[r2SCAN] La2BiO3 in C2/m, monoclinic: density of states within about 0.4 eV of the Fermi energy = 0.298 states/eV per atom, frequency of the highest optical mode at Γ in the computed cell = 537.2 cm-1
[HSE06] AgAuAl2 in P4mm, tetragonal: density of states within about 0.4 eV of the Fermi energy = 0.228 states/eV per atom, frequency of the highest optical mode at Γ in the computed cell = 317.6 cm-1
[LDA] TaN in P-62m: density of states within about 0.4 eV of the Fermi energy = 0.121 states/eV per atom
[rMS-RPBEl] HfIr in Cmmm, orthorhombic: density of states within about 0.4 eV of the Fermi energy = 0.587 states/eV per atom
[BEEF-vdW] ScSe2 in C2/m: density of states within about 0.4 eV of the Fermi energy = 0.349 states/eV per atom
[r2SCAN+rVV10] AgIn2NiBiSb in C2: density of states within about 0.4 eV of the Fermi energy = 0.438 states/eV per atom, enthalpy of mixing ΔH_mix from the F222 end members AgIn2NiBi2 and AgIn2NiSb2 = -3.191 meV atom⁻¹
[HSE06] CaMgGa2Al in F222: density of states within about 0.4 eV of the Fermi energy = 0.210 states/eV per atom
[HISS] FePd3 in R-3m: density of states within about 0.4 eV of the Fermi energy = 0.339 states/eV per atom, degree of spin polarisation around EF = -38.86 %, largest on-site spin moment = 3.918 Bohr magnetons; vs lab value: FePd3 (Cu3Au type, Pm-3m): ordered moment = 2.72 μB (for Fe, ordered state)
[HSE06] SrIrGe3 in Fmm2, orthorhombic: density of states within about 0.4 eV of the Fermi energy = 0.307 states/eV per atom
[HSEsol] Ti2CrMo3 in R-3m, rhombohedral: density of states within about 0.4 eV of the Fermi energy = 0.424 states/eV per atom, frequency of the highest optical mode at Γ in the computed cell = 388.1 cm-1, enthalpy of mixing ΔH_mix from the Fd-3m end members TiCr2 and TiMo2 = 15.65 meV atom⁻¹
[r2SCAN] CaAuAgGe2 in F222, orthorhombic: density of states within about 0.4 eV of the Fermi energy = 0.294 states/eV per atom
[EV93] theta-MnN, +3% [110] uniaxial strain, lateral dimensions fixed: density of states within about 0.4 eV of the Fermi energy = 0.354 states/eV per atom, largest on-site spin moment = 3.443 Bohr magnetons; vs lab value: unstrained MnN (theta-MnN, tetragonally distorted NaCl type, I4/mmm): ordered moment = 3.3 μB (for Mn, 300 K, neutron powder diffraction)
[HSE06] TiW5Al2C4 in P3m1: density of states within about 0.4 eV of the Fermi energy = 0.485 states/eV per atom
[r2SCAN] hexagonal VB2: density of states within about 0.4 eV of the Fermi energy = 0.372 states/eV per atom, direction-averaged Drude plasma frequency = 6.150 eV, Drude plasma frequency for light polarized in the basal plane = 5.794 eV, c-axis Drude plasma frequency = 6.806 eV, ρ0λ averaged over transport directions = 7.257 10⁻¹⁶ Ω m², in-plane ρλ product = 7.961 10⁻¹⁶ Ω m²
[PBEsol] Ga3AlNSb3 in Pm, monoclinic: density of states within about 0.4 eV of the Fermi energy = 0.192 states/eV per atom, frequency of the highest optical mode at Γ in the computed cell = 514.1 cm-1
[r2SCAN] Ge5C in P2_1, monoclinic: density of states within about 0.4 eV of the Fermi energy = 0.267 states/eV per atom
[HSE06] Y6AlGaSe4 in C2/m, monoclinic: density of states within about 0.4 eV of the Fermi energy = 0.193 states/eV per atom
[PBEsol] ZrV5 in P2/m, monoclinic: density of states within about 0.4 eV of the Fermi energy = 1.623 states/eV per atom, frequency of the highest optical mode at Γ in the computed cell = 266.4 cm-1
[MS-B86bl] WFe3Si2 in P4/mmm, tetragonal: density of states within about 0.4 eV of the Fermi energy = 0.452 states/eV per atom
[r2SCAN] TaMoIr10 in C2/m, monoclinic: density of states within about 0.4 eV of the Fermi energy = 0.628 states/eV per atom, frequency of the highest optical mode at Γ in the computed cell = 219.8 cm-1, enthalpy of mixing ΔH_mix from the Cmmm end members MoIr5 and TaIr5 = -0.762 meV atom⁻¹
[LDA] Hf2ZrAu3Ag3Zn3 in Imm2, orthorhombic: density of states within about 0.4 eV of the Fermi energy = 0.397 states/eV per atom
[vdW-DF-cx] PtPd2Zn in Pmmm: density of states within about 0.4 eV of the Fermi energy = 0.831 states/eV per atom
[r2SCAN+D3(BJ)-ATM] NbV2 in Fd-3m, cubic: density of states within about 0.4 eV of the Fermi energy = 1.284 states/eV per atom
[rev-vdW-DF2] ordered Ge3.5Si1.5C2 in R3m, rhombohedral: density of states within about 0.4 eV of the Fermi energy = 0.140 states/eV per atom
[r2SCAN-L] Y6BiO12 in R-3: density of states within about 0.4 eV of the Fermi energy = 0.608 states/eV per atom
[PBEsol] Zr8AgAuIn2 in C2/m: density of states within about 0.4 eV of the Fermi energy = 0.901 states/eV per atom
[r2SCAN] CaZn2Ge2 in Fmmm: density of states within about 0.4 eV of the Fermi energy = 0.239 states/eV per atom, frequency of the highest optical mode at Γ in the computed cell = 255.4 cm-1
[optB88-vdW] Sr2BiH2 in I4/mmm: density of states within about 0.4 eV of the Fermi energy = 0.166 states/eV per atom
[rSCAN] Zr3As4 in I-43d, cubic: density of states within about 0.4 eV of the Fermi energy = 0.214 states/eV per atom
[r2SCAN] La3LuAg4O4 in I4mm: density of states within about 0.4 eV of the Fermi energy = 0.218 states/eV per atom
[r2SCAN] Au2SiBi2 in P2_1/m, monoclinic: density of states within about 0.4 eV of the Fermi energy = 0.367 states/eV per atom, polycrystalline shear modulus in the Voigt-Reuss-Hill approximation = 13.08 GPa, VRH Young's modulus = 36.36 GPa, frequency of the highest optical mode at Γ in the computed cell = 328.0 cm-1, polycrystalline Poisson's ratio ν (Hill average) = 0.390, polycrystalline longitudinal sound velocity = 2.554 km s⁻¹
[r2SCAN+SOC] VHfNbC3 in P-3m1: density of states within about 0.4 eV of the Fermi energy = 0.357 states/eV per atom